DFT results

cubic InLi3SrTe4 (P-43m, cubic) / r2SCAN meta-GGA / volume 34 Å3/atom
SiWO5 (Pm) / HSE06@PBE / calculated E_g 4.3 eV
Ag5CuSn2 (Pmm2), -2% biaxial strain in the (100) plane / DFT (PBE) / electronic DOS in a window of about ±0.2 eV centered on the Fermi energy 0.281 states/eV per atom / mean in-plane stress (negative in compression) -2.231 GPa
monoclinic GeO6SiZr (P2, monoclinic) / SCAN / average electron effective mass 0.68 m_e
tetragonal MnNaO4Sb (P4_322, tetragonal) / PBE+U / net magnetization 0.0 μB per atom
trirutile zinc tantalate, -2.4% [110] uniaxial strain / DFT (PBE) / volume 12 Å3/atom [measured: unstrained ZnTa2O6 (Pbcn): volume 11.32 Å³/atom (diffraction)]
hexagonal Si2Sn (P6/mmm, hexagonal) / DFT-LDA / electronic DOS in a window of about ±0.2 eV centered on the Fermi energy 0.558 states/eV per atom / avg. Fermi velocity v_F 11.00 10⁵ m/s
hexagonal CoPd (P-6m2, hexagonal), +0.75% [0001] uniaxial strain / DFT (PBEsol) / average transverse strain -0.193 %
tetragonal AgORb (P4/nmm, tetragonal) / DFT (PBEsol) / lowest q = 0 optical phonon frequency ν_opt (minus sign if imaginary) -67.55 cm⁻¹
trigonal ordered InSe0.5S0.5 (P-3m1, trigonal) / r2SCAN+rVV10 / B_0 30 GPa
orthorhombic Hf2NbO8Ti (Cmm2, orthorhombic), applied [001]–[100] shear of +3% / vdW-DF2 / net magnetization 0.1 μB per atom
orthorhombic ordered InAs0.75Sb0.25 (Pmm2, orthorhombic) / PET-OMat-S (machine-learned potential) / volume 31 Å3/atom
orthorhombic Ba3HfS9Sn2 (Cmmm, orthorhombic) / DFT-LDA (remark: doubtful) / electronic DOS in a window of about ±0.4 eV centered on the Fermi energy 0.261 states/eV per atom
cubic strontium stannate / SevenNet-l3i5 (machine-learned potential) / volume 14 Å3/atom [measured: SrSnO3 (Pnma): volume 13.13 Å³/atom (diffraction)]
monoclinic ordered Ga0.125Al0.875As (C2/m, monoclinic), -1.5% [100] uniaxial strain / GFN1-xTB (tight binding) (remark: doubtful: it relaxed to a cell whose proportions differ from the given one's by over 8%) / ΔE vs. the undeformed cell 1.128 meV atom⁻¹ / axial stress under uniaxial loading (tensile positive) -2.063 GPa
hexagonal germanium (P6_3/mmc, hexagonal) / DFT (PBE) / volume 20 Å3/atom [measured: Ge (Fd-3m): volume 22.64 Å³/atom (298 K, diffraction)]